{"formula": "cubic Laves phase LaAl2", "sg": "Fd-3m", "xc": "r2SCAN", "lattice parameter a [Å]": 8.132, "lab value": "a = 8.125 Å (C15)"}
{"formula": "Sr4Cu4BiSb3", "sg": "Imm2, No. 44", "xc": "r2SCAN", "incompressibility [GPa]": 52}
{"formula": "Rb2ZrClBr5", "sg": "I4mm, No. 107", "case": "point defect V_{Cl}[0], 36-atom cell", "xc": "HSE06", "calculated max. energy gap near E_F [eV]": 3.058, "total spin moment m_s of the cell [μ_B]": 1, "maximum local spin moment [μ_B]": 0.601}
{"formula": "AlB2-type UB2", "case": "point defect La_{U}, 1 in 12", "xc": "r2SCAN+SOC", "substitutional energy [eV]": 2.01}
{"formula": "L10 VIr", "xc": "HISS+SOC", "density of states within about 0.2 eV of the Fermi energy [states/eV per atom]": 0.745, "Fermi-surface average of v_F [10⁵ m/s]": 5.660}
{"formula": "TaNi6In", "sg": "P4/mmm, No. 123", "case": "point defect In_{Ta}[0], 32-atom cell", "xc": "BEEF-vdW", "density of states within about 0.4 eV of the Fermi energy [states/eV per atom]": 0.747}
{"formula": "(110) NbPt4Pd2 surface", "sg": "C2/m, No. 12", "case": "10.7 Å film", "xc": "r2SCAN+SOC", "surface energy σ [J m⁻²]": 2.08}
{"formula": "(001) PdPS surface", "sg": "P2_13, No. 198", "case": "5.8 Å film", "xc": "PBEsol+DMFT", "calculated E_gap [eV]": 0.00, "lab value": "bulk PdPS (Pbcn): band gap 1.45 eV"}